Computed values

At the MACE-MPA-0 (machine-learned potential) level, monoclinic SnGe<sub>2</sub>N<sub>4</sub> (#6) (-2.25% uniaxial strain parallel to [100]) shows a volume per atom of 13.9 Å³ per atom.

According to PET-OMat-S (machine-learned potential), rhombohedral AgCuCl<sub>2</sub> (#166) has a volume per atom of 19.1 Å³ per atom.

At the PET-OMat-S (machine-learned potential) level, monoclinic Mn<sub>2</sub>SiTeO<sub>7</sub> (#8) shows a volume per atom of 12.7 Å³ per atom.

According to DFT-PBE, cubic K<sub>2</sub>SbNbO<sub>6</sub> (#225) has a volume per atom of 13.0 Å³ per atom.

According to DFT-PBEsol, monoclinic V<sub>3</sub>MoNi<sub>8</sub> (#12) has a volume per atom of 11.2 Å³ per atom.

At the DFT-r2SCAN level, L12 PdCu3 (Pm-3m) (+1% biaxial strain in the (111) plane) shows a volume per atom of 12.5 Å³ per atom. As measured, unstrained PdCu3 (Pm-3m) has a volume of 12.56 Å³/atom (diffraction).

At the PET-OMat-S (machine-learned potential) level, trigonal Hg<sub>3</sub>Zn<sub>3</sub>S<sub>5</sub>Se (#156) shows a volume per atom of 24.0 Å³ per atom.

At the PET-OMat-S (machine-learned potential) level, monoclinic palladium diphosphide (#15) shows a volume per atom of 17.1 Å³ per atom.